Simulation summary

* YCuTeS (space group P21/c): r2SCAN+rVV10 (remark: another defect is cheaper) energy of the cheapest swap of two unlike atoms 3.07 eV
* Lu2PdO4 (space group P21/c): G0W0 with spin-orbit coupling theoretical band gap 3.42 eV
* Ge3As2Se6 (space group R-3m): HSE06 theoretical least direct gap 0.53 eV, theoretical band gap with spin-orbit coupling 0.47 eV
* Cu3Ag2(1 2 1) surface (space group P4/m): r2SCAN (remark: on (121), next to Ag and Cu) energy of H2O's fragments side by side in r2SCAN -0.14 eV
* Ca3V5O12 (space group Ia-3d): r2SCAN net magnetic moment 0.35 μB/atom
* ZrSe15O32 (space group Cm): HSE06+D3 net magnetic moment 0.00 μB/atom
* CaNi(0001) surface (space group R-3m): r2SCAN+rVV10 work function 2.98 eV
* delta-strontium metasilicate: r2SCAN (on a learned potential's structures, which DFT didn't relax again where its forces were small, with any size correction from that potential's own relaxations) migration barrier for interstitial Cu along the easiest path 0.789 eV
* Ba2CdO3 (space group C2/c): r2SCAN formation energy -2.27 eV/atom
* HoMn6Ge6 (space group P6/mmm), (0001) surface, slab: large: RPBE adsorption energy of N by RPBE -0.71 eV, adsorption energy of O by RPBE -0.71 eV, adsorption energy of N less that of O by RPBE -0.008 eV
* CrIr7 (space group Fm-3m): r2SCAN shear modulus 229 GPa, Young's modulus 563 GPa
* Hg4SeS3 (space group P-43m): r2SCAN+rVV10 formation energy -0.20 eV/atom
* AgHg2AlSe4 (space group I-42m), interstitial N: r2SCAN+rVV10, against HSE06's band edges defect's donor level, below the conduction-band bottom 0.36 eV, defect's acceptor level, above the valence-band top 0.98 eV, defect's deepest level, from the nearer band edge 0.36 eV
* Nb5GaSn2 (space group I4/mcm): r2SCAN density 8.72 g/cm³, energy above competing phases -20 meV/atom, cohesive energy 5.47 eV/atom, states at Fermi level 0.56 per eV per atom
* Mn2Pd7Sn3 (space group I4/mmm): r2SCAN density 10.30 g/cm³, energy above competing phases 18 meV/atom, cohesive energy 4.24 eV/atom, states at Fermi level 0.38 per eV per atom
* Zr8N5(2 0 1) surface (space group C2/m): r2SCAN surface energy 2.23 J/m2
* scandium sesquisulfide (Sc2S3) (space group Fddd), Cd replacing Sc: the study of a defect (r2SCAN, along one configuration coordinate) width of the defect's emission band at half its height, at 300 K 0.33 eV, defect's Huang-Rhys factor 9.9
* Hf5Sn2 (space group R-3m): r2SCAN (remark: the magnetic order is undecided) net magnetic moment 0.00 μB/atom
* copper aluminum telluride (CuAlTe2) (space group I-42d), (1 1 0) facet, sites: 1: the study of adsorption in the RPA (on RPBE's orbitals and r2SCAN's structures) adsorption energy of H in the RPA 0.52 eV
* V3SiC2 (space group P63/mmc), interstitial H: r2SCAN binding energy of one added H atom -1.05 eV, volume that one added H atom takes up 2.3 Å³, change of the cell's net moment with one H atom added 0.32 μB
* SiSeS (space group P21/c): DD-r2SCANH with spin-orbit coupling excess of the least direct gap over the band gap by DD-r2SCANH 0.08 eV
* La16CuSi11 (space group P-4): r2SCAN formation energy -0.69 eV/atom
* Pr2CuGa3 (space group P3m1): r2SCAN (remark: 4f moments left out) net magnetic moment 0.00 μB/atom
* Ba3ZnAl4 (space group P63mc), (0001) surface: r2SCAN surface energy 0.50 J/m2
* Ti8MnCu3(0 0 1) surface (space group P4/mmm): r2SCAN surface energy 1.87 J/m2
* DyNbO4 (space group I41/a): r2SCAN (remark: 4f levels left out) theoretical band gap 4.34 eV; vs lab value: DyNbO4 (monoclinic fergusonite, C2/c): band gap = 4.9 eV (powder, 300 K, diffuse reflectance)
* Hf3C2O (space group C2/m), interstitial Si: r2SCAN binding energy of one added Si atom -4.03 eV, volume that one added Si atom takes up 21.5 Å³, change of the cell's net moment with one Si atom added 0.00 μB
* TiGeSi(1 3 1) surface (space group Cmcm): r2SCAN work function 4.50 eV
* Au2InAlSe4 (space group I-4): r2SCAN+rVV10 formation energy -0.43 eV/atom
* Hf8Zr2NiSb5 (space group I422): r2SCAN density 11.34 g/cm³, energy above competing phases 37 meV/atom, cohesive energy 5.56 eV/atom, states at Fermi level 0.59 per eV per atom
* ZrFeAl (space group Cmcm): r2SCAN mean energy of a set of vacancies 2.48 eV
* Ag2Al2Te3Se(1 1 -1) surface (space group C2): DD-RSH-CAM, as a correction to r2SCAN+rVV10 ionisation energy by DD-RSH-CAM 5.98 eV, electron affinity by DD-RSH-CAM 3.40 eV